We ran SevenNet-0 (machine-learned potential) on tetragonal Pb2HfZrO6 [P4/mmm, No. 123] (under an applied pressure of 5 GPa) and found that its volume is 14.2 Å^3/atom.

We ran MACE-MPA-0 (machine-learned potential) on hexagonal PtSc2SnO6 [P-6m2, No. 187] (remark: without LO-TO splitting) and found that its highest phonon wavenumber at q = 0 (without LO–TO splitting) is 567 cm⁻¹.

When rhombohedral Hf3Zr2B4N [R3m, No. 160] is calculated with DFT (PBE), the theoretical bandgap is 0.00 eV.

When wurtzite AlN [P63mc, No. 186] is calculated with HSE06@PBE, the theoretical min. direct gap is 5.391 eV. Measurements on it find a band gap of 6.2 eV (wurtzite, 300 K, direct).

We ran DFT (r2SCAN) on hexagonal Ti3Bi [P63/mmc, No. 194] (+2% isotropic strain within the (0001) plane) and found that its density of states N(E) averaged over approximately EF ± 0.2 eV is 1.496 states/eV per atom.

We ran DFT (PBE) on stannite CuZn2InSe4 and found that its volume is 24.5 Å^3/atom.

When trigonal Ge3Si [P3m1, No. 156] is calculated with PBE+D3(BJ) (remark: without LO-TO splitting), the highest phonon wavenumber at q = 0 (without LO–TO splitting) is 397 cm⁻¹.

When cubic K2TaPO6 [Fm-3m, No. 225] is calculated with PET-OMAD-S (machine-learned potential), the polycrystalline shear modulus in the Voigt-Reuss-Hill approximation is 154.2 GPa, the Hill-averaged Young's modulus is 372.6 GPa, the C11 is 415.1 GPa, the C12 is 111.7 GPa, the C44 is 155.8 GPa and the ν_VRH is 0.208.

When trigonal SnTiO4 [P-3m1, No. 164] is calculated with rigid-ion Morse (force field), the volume is 26.0 Å^3/atom.

We ran DFT (PBEsol) on monoclinic TiV3Co4Si4 [Pm, No. 6] (+1.6% uniaxial deformation along [100]) and found that its longest Si–X distance (X = first-shell neighbor) is 2.582 Å and its mean transverse normal strain is -0.453 %.

We ran RPBE on cubic TiO2 [Fd-3m, No. 227] and found that its me* is 0.99 m₀. Experimentally, TiO2 (anatase, I41/amd) has an electron mass of 1 m_e (single crystal).

We ran optB88-vdW on orthorhombic Mg2CdWSe6 [Imm2, No. 44] and found that its theoretical min. direct gap is 0.325 eV.

We ran vdW-DF on rhombohedral LiNbCl6 [R-3, No. 148] (uniaxial ε_[0001] = -2.4%, ε⊥ = 0) and found that its directional harmonic mean hole mass ⟨1/mh*⟩⁻¹ is 1.280 m₀, its energy relative to the unstrained structure is 1.853 meV per atom and its longitudinal stress in uniaxial tension (+) or compression (−) is -1.024 GPa.

When W2CoNiSi8 [P2/m] is calculated with DFT (PBEsol), the density of states N(E) averaged over approximately EF ± 0.4 eV is 0.283 states/eV per atom.

When SnCdO2 [P4mm] (on the lattice of SnZnO2) is calculated with DFT (PBEsol), the me* is 0.33 m₀.

When 2H-SiC [P63mc] (started as wurtzite) is calculated with DFT (PBEsol), the theoretical min. direct gap is 3.820 eV. In the lab, SiC (3C, F-43m) shows a smallest direct gap of 6.0 eV (298 K).

When C [Fd-3m] is calculated with hybrid DFT (HSE06), the theoretical bandgap is 5.33 eV. As measured, it has a band gap of 5.4 eV (diamond, 298 K).

We ran DFT (PBEsol) on trigonal ZnPbSSe [P3m1, No. 156] and found that its E_form is -0.46 eV atom⁻¹.

We ran PBE+D3(BJ) on Na2CuF4 [P21/c] and found that its magnetization M is 0.14 μ_B/atom.

When Fe3CoNi8 [P2/m] (+3% biaxial strain in the (010) plane) is calculated with DFT (PBEsol), the magnetization M is 1.24 μ_B/atom.

We ran DFT (PBEsol) on hexagonal AlC [P63/mmc, No. 194] and found that its E_form is 0.47 eV atom⁻¹.

We ran GFN1-xTB (tight binding) on trigonal SnSiGe2 [P3m1, No. 156] and found that its volume is 25.5 Å^3/atom.

We ran DFT (PBEsol) on MgZn3O4 [Cm] and found that its directional harmonic mean hole mass ⟨1/mh*⟩⁻¹ is 0.634 m₀.

When rhombohedral Ag6CuCrF12 [R-3, No. 148] is calculated with PBE+U, the a-axis length is 9.798 Å and the unit-cell edge length c is 11.28 Å.

We ran rSCAN on tetragonal CaZn2Ga2 [P4/nmm, No. 129] and found that its theoretical bandgap is 0.00 eV.

When trigonal In3Al3N4P2 [P3m1, No. 156] (under an applied pressure of 6 GPa) is calculated with DFT (r2SCAN), the volume is 15.3 Å^3/atom.

When triclinic RbCdGeAs2 [P-1, No. 2] (-1.2% uniaxial deformation along [100]) is calculated with DFT (PBE), the a-axis length is 8.418 Å, the b is 8.713 Å, the unit-cell edge length c is 8.923 Å, the density is 4.787 g/cm³, the average distance from each atom to its closest neighbor is 2.724 Å and the minimum first-shell coordination distance d_min of Cd is 2.673 Å. In the lab, RbCdGeAs2 (P-1) shows a = 8.269, b = 8.452, c = 8.735 Å (single crystal, 173 K, single-crystal X-ray diffraction, on the paper's own axes).

When tetragonal Pb3STe2 [I4/mmm, No. 139] (+1.6% biaxial (001) strain at constant perpendicular cell length) is calculated with DFT-LDA (remark: doubtful), the directional harmonic mean hole mass ⟨1/mh*⟩⁻¹ is 0.130 m₀.

We ran DFT (PBEsol) on PtOS [P4/nmm] and found that its volume is 12.4 Å^3/atom.

We ran CHGNet 0.3.0 (machine-learned potential) on Al2PSb [P3m1] (-2% uniaxial strain along [11-20]) (remark: without LO-TO splitting) and found that its highest phonon wavenumber at q = 0 (without LO–TO splitting) is 358 cm⁻¹.

We ran hybrid DFT (HSE06) on trigonal YMoSe3 [P3m1, No. 156] and found that its theoretical bandgap is 0.00 eV.

We ran DFT (r2SCAN) on WGeO4 [P2/c] and found that its total energy with respect to the Pnna structure is 77.33 meV per atom.